{"compound": "ottemannite Sn2S3", "system": "-1.5% biaxial strain in the (001) plane", "method": "HSE", "calculated bandgap [eV]": 1.22, "observed": "unstrained Sn2S3 (Pnma): band gap 1.14 eV (powder, optical measurement)"}
{"compound": "tetragonal MgCu2HfTe4", "space_group": "I-42m, #121", "system": "-3% biaxial strain in the (001) plane, other dimensions held", "method": "LC-ωPBE", "calculated bandgap [eV]": 6.19}
{"compound": "tetragonal Ba2MnZn2As2O2", "space_group": "I4/mmm, #139", "system": "-1% biaxial strain in the (001) plane", "method": "HSE", "calculated bandgap [eV]": 0.00}
{"compound": "trigonal ScGaAlN3", "space_group": "P3m1, #156", "method": "mBJ", "calculated bandgap [eV]": 2.30}
{"compound": "monoclinic In2AlGaTeSe3", "space_group": "Cm, #8", "method": "r2SCANh", "calculated bandgap [eV]": 1.37}
{"compound": "RhIrNi2Al4", "space_group": "Pmm2", "method": "HSE", "calculated bandgap [eV]": 0.00}
{"compound": "trigonal MgCd2Zn5S8", "space_group": "P3m1, #156", "system": "on the lattice of MgCd2Zn5Se8", "method": "HSE", "calculated bandgap [eV]": 2.34}
{"compound": "Ta2Pt2In", "space_group": "I4/mmm", "method": "GGA-PBEsol", "calculated bandgap [eV]": 0.00}